ilmenite-type zinc metasilicate (R3̄, no. 148)
functional: LAK
formation energy: -2.41 eV/atom
lab value: ZnSiO3 (phase not stated): formation enthalpy -1262 kJ/mol

AlHf₄TiC₂ (P6̄m2, no. 187)
functional: r²SCAN
formation energy: -0.66 eV/atom

Cu₂AgSiS₄ (I4̄2m, no. 121)
functional: LDA
formation energy: -0.49 eV/atom

GaRh₂V (P4/mmm, no. 123)
functional: SOGGA
formation energy: -0.57 eV/atom

defect chalcopyrite cadmium gallium telluride
functional: SOGGA
remark: doubtful: it includes the strain energy of another functional's geometry
formation energy: -0.28 eV/atom

AuLa₂ (R3̄m, no. 166)
functional: HSE06
remark: doubtful: it includes the strain energy of another functional's geometry
formation energy: -0.39 eV/atom

Li₂NaAs (R3m, no. 160)
functional: RPA@r2SCAN
remark: doubtful: it includes the strain energy of another functional's geometry
formation energy: -0.69 eV/atom

trigonal dititanium carbide (R3̄m, no. 166)
functional: r²SCAN
formation energy: -0.78 eV/atom

beta-strontium disilicide
functional: PBEsol+D3(BJ)
remark: doubtful: it includes the strain energy of another functional's geometry
formation energy: -0.49 eV/atom
lab value: formation enthalpy -120.9 kJ/mol (298 K, Knudsen effusion mass spectrometry and weight loss)

ScK₂O₆Cl (Fm3̄m, no. 225)
functional: HSE06
formation energy: -0.91 eV/atom

Mo₂W₃NbC₃ (P3m1, no. 156)
functional: WC
remark: doubtful: it includes the strain energy of another functional's geometry
formation energy: -0.17 eV/atom

AlInSe₂ (I4/mcm, no. 140)
functional: r²SCAN
formation energy: -0.85 eV/atom

ZnCuCa₂O₄ (P4/mmm, no. 123)
functional: SevenNet-l3i5 (machine-learned potential)
formation energy: -1.76 eV/atom

MgTiCuZn (F-43m)
functional: vdW-DF3-opt1
formation energy: -0.13 eV/atom

W3NbC4 (Cmm2)
functional: r²SCAN
formation energy: -0.23 eV/atom

V₂TaN₃ (P6₃mc, no. 186)
functional: r²SCAN
formation energy: -0.95 eV/atom

Nb₄Se₃S₅ (Cm, no. 8)
functional: BEEF-vdW
formation energy: -0.96 eV/atom

Ge4SSe7 (P3m1)
functional: LDA
remark: doubtful: it includes the strain energy of another functional's geometry
formation energy: -0.13 eV/atom

RhKSe₂ (P3̄m1, no. 164)
functional: RPA@r2SCAN
formation energy: -0.84 eV/atom

Al₂GaScN₄ (Cmmm, no. 65)
functional: GGA-PBEsol
formation energy: -1.17 eV/atom

GaScTe₃ (Cmc2₁, no. 36)
functional: rVV10
formation energy: -0.73 eV/atom

LaSiGe (P6/mmm)
functional: MS2
formation energy: -0.60 eV/atom

Al₃Pt₅ (Cmmm, no. 65)
functional: SCAN
remark: doubtful: it includes the strain energy of another functional's geometry
formation energy: -1.11 eV/atom
lab value: Al3Pt5 (Pbam): formation enthalpy -704 kJ/mol (quoted from the de Boer and Pretorius compilations)

Sn2Au4SbBi (I4/mmm)
functional: PET-MAD-S 1.6 (machine-learned potential)
formation energy: 0.01 eV/atom

MgVI4 (R-3m)
functional: rVV10
formation energy: -1.10 eV/atom

Al₆PdLu₂ (P3̄m1, no. 164)
functional: PET-MAD-S 1.6 (machine-learned potential)
formation energy: -0.56 eV/atom

GaAl4BN6 (Cm)
functional: GGA-PBEsol
formation energy: -1.16 eV/atom

CuCsFr₃Br₃ (Amm2, no. 38)
functional: GGA-PBEsol
formation energy: -1.20 eV/atom

AlGaNiAg (P4mm, no. 99)
functional: HSE06
formation energy: -0.29 eV/atom

Ba3SrZnCd (Amm2)
functional: r2SCAN+SOC
formation energy: -0.19 eV/atom

WAlScO₆ (P3̄1c, no. 163)
functional: GGA-PBEsol
formation energy: -2.82 eV/atom

Cd₂BaC₃N₆ (C2/m, no. 12)
functional: BLYP
formation energy: -0.37 eV/atom